Simulation summary

| Formula | Symmetry | System | Functional | Remark | Result | observed |
|---|---|---|---|---|---|---|
| orthorhombic TaWSi2C4 | P2221 | (2,2) superlattice | PET-OMAD-S (machine-learned potential) | - | Voigt–Reuss–Hill shear modulus 37.82 GPa; E_VRH 107.2 GPa | - |
| GaBP2 | P3m1 | - | PBEsol | - | theoretical VBM–CBM gap 0.24 eV | - |
| hcp Ru | P63/mmc | - | PET-OMat-S (machine-learned potential) | - | average volume per atom 13.8 A^3/atom | volume 13.57 Å³/atom (diffraction) |
| tetragonal Sc2AlN3 | I4/mmm | - | PBEsol | - | calculated density 4.237 g/cc; avg. NN distance rNN 2.092 Å; unit-cell edge length a 3.099 Å; lattice constant c 12.97 Å; mean separation ⟨d⟩ between aluminum and its 6 closest neighbors 2.151 Å | - |
| TaS2 | - | sheet, two layers, turned 180°, S over S | r2SCAN+D3(BJ) | - | D(E) averaged from about 0.2 eV below to about 0.2 eV above EF 0.512 states/eV per atom; adhesion energy between the two layers 0.298 J/m^2 | - |
| TaSTe | - | nanosheet, bilayer, 180° twist, S on top of Te | PBEsol | doubtful | electron work function 4.24 eV | - |
| orthorhombic Ti2Cr2CN3 | Cmm2 | (2,2) superlattice | MACE-MPA-0 (machine-learned potential) | - | Voigt–Reuss–Hill shear modulus 123.0 GPa; E_VRH 312.1 GPa; ν_VRH 0.269; speed of sound (longitudinal, polycrystalline) 8.049 km/s; vt (polycrystal) 4.528 km/s; θD from elastic constants 727.1 K | - |
| hexagonal LiScSeS | P-6m2 | (1,1) superlattice | PBEsol | - | calculated density 3.118 g/cc; avg. NN distance rNN 2.530 Å; unit-cell edge length a 4.382 Å; lattice constant c 5.219 Å; mean separation ⟨d⟩ between sulfur and its 5 closest neighbors 2.562 Å; mean separation ⟨d⟩ between selenium and its 5 closest neighbors 2.562 Å | - |
| monoclinic ScVSiGe | Pm | (1,1) superlattice | r2SCAN | - | D(E) averaged from about 0.4 eV below to about 0.4 eV above EF 0.520 states/eV per atom | - |
| ScSbSeTe2 | - | sheet, two layers, turned 180°, Se over Sc | PET-OMAD-S+D3(BJ) (machine-learned potential) | - | adhesion energy between the two layers 0.680 J/m^2 | - |
| PtS2 | - | sheet | PBE+D3(BJ) | - | electron affinity χ 4.52 eV | - |
| orthorhombic HfScV2Al4Sb4 | C222 | (1,1) superlattice | PBEsol | - | calculated density 6.885 g/cc; avg. NN distance rNN 2.758 Å; unit-cell edge length a 5.309 Å; lattice constant b 9.260 Å; lattice constant c 9.031 Å; mean separation ⟨d⟩ between scandium and its 10 closest neighbors 2.917 Å | - |
| Sb2Se2Te | - | sheet, two layers, parallel, Se over Te | LDA | doubtful | ionization potential 4.57 eV | - |
| Bi2Se3 | - | nanosheet, parallel-stacked bilayer with Se directly above non-interfacial Se | LDA | - | ionization potential 5.68 eV | - |
| FeBr2 | - | nanosheet | rev-vdW-DF2 | - | D(E) averaged from about 0.2 eV below to about 0.2 eV above EF 0.941 states/eV per atom; spin polarisation in the vicinity of the Fermi level -100 %; largest local spin magnetic moment μ_spin 3.452 μ_B | - |
| rhombohedral Fe2Co2PdPtNi2 | R3m | (1,1) superlattice | PET-OMat-S (machine-learned potential) | - | average volume per atom 12.5 A^3/atom | - |
| CoCu | P4/mmm | 3 + 3 superlattice | LDA (VWN) | - | D(E) averaged from about 0.4 eV below to about 0.4 eV above EF 0.927 states/eV per atom; spin polarisation in the vicinity of the Fermi level -57.89 %; largest local spin magnetic moment μ_spin 1.619 μ_B | - |
| tetragonal Sr2ZrTiO6 | P4/mmm | (1,1) superlattice | PBEsol | doubtful | conduction-band effective mass 0.65 mₑ | - |
| tetragonal HfZrSnSiO8 | I-4m2 | (1,1) superlattice | revTPSS | - | theoretical VBM–CBM gap 3.69 eV | - |
| VPO3 | - | nanosheet, parallel-stacked bilayer with O directly above non-interfacial O | PBE+D3(BJ) | doubtful: the cells may be in different spin or electronic states, so their differences needn't come from the stated change | electron affinity χ 4.23 eV | - |
| SnSSe | - | nanosheet, parallel bilayer, Se-on-Se stacking | revPBE+D3 | doubtful | ionization potential 6.59 eV | - |
| trigonal NbWAl10 | P321 | (2,2) superlattice | PET-MAD-S 1.6 (machine-learned potential) | - | Voigt–Reuss–Hill shear modulus 67.02 GPa; E_VRH 167.7 GPa; ν_VRH 0.251; speed of sound (longitudinal, polycrystalline) 6.431 km/s; vt (polycrystal) 3.708 km/s; θD from elastic constants 491.4 K | - |
| hexagonal NbWS4 | P-6m2 | - | PBE+D3(BJ) | - | ΔHf -1.06 eV atom⁻¹ | - |
| PtO2 | - | sheet, two layers, parallel, O over O | HSE06@PBE | - | theoretical VBM–CBM gap 3.05 eV | - |
| orthorhombic Ti4Al2BiSb | Pmmm | (1,1) superlattice | PBE | - | ΔHf -0.18 eV atom⁻¹ | - |
| InGaSe2 | - | nanosheet, untwisted bilayer, Se facing a hollow of the other layer | LDA | doubtful | ionization potential 5.88 eV | - |
| WMoSe2S2 | P-6m2 | 2 + 2 superlattice | PET-OMAD-S+D3(BJ) (machine-learned potential) | - | average volume per atom 17.5 A^3/atom | - |
| GaAlBiSb | P3m1 | 2 + 2 superlattice | PBEsol | - | calculated density 5.849 g/cc; avg. NN distance rNN 2.691 Å; unit-cell edge length a 4.396 Å; lattice constant c 14.50 Å; mean separation ⟨d⟩ between bismuth and its 4 closest neighbors 2.722 Å; mean separation ⟨d⟩ between antimony and its 4 closest neighbors 2.680 Å | - |
| Nb6AlGa | Pm-3 | 1 + 1 superlattice | PET-MAD-S 1.6 (machine-learned potential) | - | average volume per atom 17.4 A^3/atom | - |
| trigonal HfZrCN | P3m1 | (4,4) superlattice | PBEsol | - | average volume per atom 12.1 A^3/atom | - |
| tetragonal Rb4KNaAu2O2 | P4/mmm | (2,2) superlattice | PBEsol | - | ΔHf -0.67 eV atom⁻¹ | - |
| hexagonal La2Br3Cl3 | P-6 | (3,3) superlattice | MACE-MPA-0 (machine-learned potential) | - | ΔHf -2.38 eV atom⁻¹ | - |